Simulation summary

Bi₂Te₂S (R3̄m, #166), freestanding sheet, 1 layer / PBE+D3(BJ) / CBM depth below vacuum: 4.39 eV
C11b NbSi₂, (001) surface, 8.2 Å film / LDA / surface energy per unit area: 2.01 J/m2
TiSnS₂Se₂ (Pm, #6), freestanding sheet, 1 layer / optB88-vdW (remark: doubtful) / work function φ: 6.11 eV
Sr₂LaTaAs₄ (C2/m, #12), (100) surface, 21.4 Å film / PBE / mean nearest-neighbor separation: 2.815 Å / height difference between the highest and lowest nuclei in the film: 20.37 Å / minimum distance between any two atoms: 2.582 Å
rhombohedral BiI3 (R-3), sheet, 3 layers / PET-MAD-S 1.6+D3(BJ) (machine-learned potential) / cleaving energy: 0.20 J/m2
O1-NiO₂ (P3̄m1, #164), freestanding sheet, 3 layers / revPBE / CBM depth below vacuum: 6.89 eV
SnPbSi3Ge5 (Cm) / LAK / ΔH_mix relative to Sn₂Si₃Ge₅ (Imm2) and Pb₂Si₃Ge₅ (Imm2): 1.533 meV per atom
MgCd2Te3 (P3m1), (11-20) surface, 9.3 Å film / r²SCAN+D4 (remark: doubtful: it includes the strain energy of another functional's geometry) / surface energy per unit area: 0.37 J/m2
TaW₃ (Cmmm, #65), (010) surface, 6.8 Å film / rev-vdW-DF2 / work function φ: 5.09 eV
ZnTe (F4̄3m, #216), boron on the zinc site, 1 in 16 / PBE / calculated max. energy gap near E_F: 0.917 eV / calculated energy of the lowest unoccupied state relative to the highest occupied state: 0.000 eV [observed: undoped ZnTe (F-43m): band gap = 2.26 eV]
Y₂LuScTa₄O₁₆ (C2, #5) / MACE-MPA-0 (machine-learned potential) / Voigt–Reuss–Hill shear modulus: 64.06 GPa / VRH-averaged elastic modulus E: 169.2 GPa / maximum zone-centre vibrational frequency of the computational cell: 796.1 cm⁻¹ / ΔH_mix relative to YScTa₂O₈ (C2) and YLuTa₂O₈ (C2): 1.308 meV per atom / Voigt-Reuss-Hill Poisson ratio ν_VRH: 0.321 / longitudinal sound velocity v_l (polycrystalline): 5.563 km s⁻¹
ordered W₀.₂₅Mo₀.₇₅N (P3̄m1, #164), niobium on the tungsten site, 1 in 4 / PBEsol / substitution energy E_sub: -1.95 eV
In5GaSe6 (Cm) / PET-MAD-S 1.6+D3(BJ) (machine-learned potential) / formation energy from the elements: -0.66 eV/atom
ordered Cd₀.₅Zn₀.₅Se₀.₅Te₀.₅ (R3m, #160), (112̄0) surface, 6.6 Å film / revPBE+D3 / VBM depth below vacuum: 5.30 eV
Rb₄WSeO₆ (P3, #143) / PET-OMat-S+D3(BJ) (machine-learned potential) / Voigt–Reuss–Hill shear modulus: 5.68 GPa / VRH-averaged elastic modulus E: 15.75 GPa / C11: 39.90 GPa / C12: 19.47 GPa / C13: 16.12 GPa / C33: 28.28 GPa
β-BaZn2As2 (I4/mmm), neutral Zn-on-As antisite, 25-atom cell / PBEsol / electronic DOS in a window of about ±0.4 eV centered on the Fermi energy: 0.241 states/eV per atom